We ran r2SCAN+rVV10 on the gallium aluminum selenide GaAlSe₂ [P6̄m2, #187] and found that its me* is 0.57 mₑ. When intermetallic YCo [P6₃/mmc, #194] (fixed YRu cell) is calculated with HSE06, the calculated band gap Eg is 0.0 eV. When Hf₅C₄O [R3̄m, #166] is calculated with HSE06, the calculated band gap Eg is 0.0 eV. We ran MACE-MPA-0 (machine-learned potential) on Sc2Mn2Ga2C [C2/m] (at 10 GPa) and found that its volume per atom is 14 Å^3/atom. We ran PBEsol on AgZnCdTlS4 [Ama2] and found that its volume per atom is 23 Å^3/atom. We ran HSE06 on SnAsSe2 [P21/m] and found that its calculated band gap Eg is 0.0 eV. When intermetallic CoPt₃ [Pm3̄m, #221] (+1% [001] uniaxial strain, lateral dimensions fixed) is calculated with WC, the orbital moment of the most magnetic element is 0.059 Bohr magnetons. When MgC2 [P42/mnm] is calculated with HLE17, the me* is 0.50 mₑ. When Ga₂NAs [R3m, #160] (-0.8% biaxial strain parallel to (0001)) is calculated with PBEsol+SOC, the mean density of states in a window of roughly ±0.2 eV centred on EF is 0.118 states/eV per atom. When B₄P₃As [I4̄2m, #121] (-3% [001] uniaxial strain, lateral dimensions fixed) is calculated with PBEsol, the E(ε) − E(0) is 11.45 meV atom⁻¹ and the uniaxial stress (tension positive) is -10.13 GPa. When C14H12O8S4 [P-1] (+2% biaxial strain in the (001) plane) is calculated with r2SCAN+D3(BJ), the direction-averaged hole mass mh (harmonic mean) is 2.393 mₑ. We ran PBEsol on Rb₄NaInLi₂Te₄ [I4̄2m, #121] (remark: without LO-TO splitting) and found that its highest Γ-point phonon frequency is 232 cm-1. We ran HSE06+D3 on Mg3Sn2ZnO6 [P4mm] (at 1.5 GPa) and found that its calculated band gap Eg is 2.4 eV. We ran r²SCAN on the lithium rhenium oxide Li₂ReO₃ [R3̄c, #167] (remark: not the ground state; doubtful) and found that its volume per atom is 9 Å^3/atom. In the lab, Li2ReO3 (R3c) shows a volume of 8.79 Å³/atom (diffraction). We ran M06-SX on Hf4Rh4Sb3As [P-43m] and found that its calculated band gap Eg is 1.5 eV. We ran DD-RSH-CAM on C₁₆Co₃CrNO₁₄ [P2₁/m, #11] (P = 2 GPa) and found that its calculated Eg (direct) is 4.818 eV.